Calculated properties

[MS2] rock-salt RbCl [Fm-3m], (001) surface, 10.0 Å film: electron affinity = 0.87 eV [experiment: RbCl (Fm-3m): electron affinity = 0.5 eV (film, photoelectric yield with synchrotron radiation)]
[PBE+D3(BJ)] BiSbSeTe2 [C2/m], sheet, 2 layers: electron affinity = 4.47 eV
[PBE] PbCdTe2 [R-3m], (11-20) surface, 11.2 Å film: electron affinity = 4.56 eV
[PBE] B3P2Sb [P3m1], (11-20) surface, 8.5 Å film: electron affinity = 4.77 eV
[PBEsol] Sr2GaTaO6 [I4/m], (100) surface, 5.5 Å film: electron affinity = 1.59 eV
[PBE] rhombohedral WS2, two-dimensional (2D) nanosheet, N = 2 layers (remark: doubtful): electron affinity = 3.83 eV
[HSE06] MgTe3 (100) surface [P-42_1m, No. 113], 15.5 Å thick film (remark: doubtful: the cells may differ in a second way, such as a distortion that only some of them made, so their differences needn't come from the stated change): electron affinity = 4.57 eV
[PBE+D3(BJ)] β-V2O5 [P21/m], sheet, 1 layer: electron affinity = 7.27 eV [experiment: V2O5 (Pmmn): electron affinity = 6.46 eV]
[SCAN] CaCuP [P63/mmc], (11-20) surface, 6.1 Å film: electron affinity = 3.58 eV
[PBE] cubic GaN (110) surface, 11.1 Å thick film: electron affinity = 4.08 eV [experiment: GaN (P63mc): electron affinity = 4.11 eV (n-type)]
[HSE06@PBE] α-CsHF2 (100) surface, 6.1 Å thick film: electron affinity = 0.98 eV
[r2SCAN] NaBiTe2 (11-20) surface [R3m, No. 160], 10.5 Å thick film: electron affinity = 3.94 eV
[HSE06] MgTiO3, arsenic substituting for oxygen in a sheet, sublattice concentration 1/18 (remark: doubtful): electron affinity = 2.60 eV
[PBEsol] Sn3STe2 [P-3m1], (10-10) surface, 15.0 Å film: electron affinity = 4.20 eV
[r2SCAN] PbBr2 [P63mc], sheet, 4 layers (remark: doubtful): electron affinity = 4.13 eV
[PBE] ScZnAlO4 [R3m], (11-20) surface, 8.0 Å film: electron affinity = 2.59 eV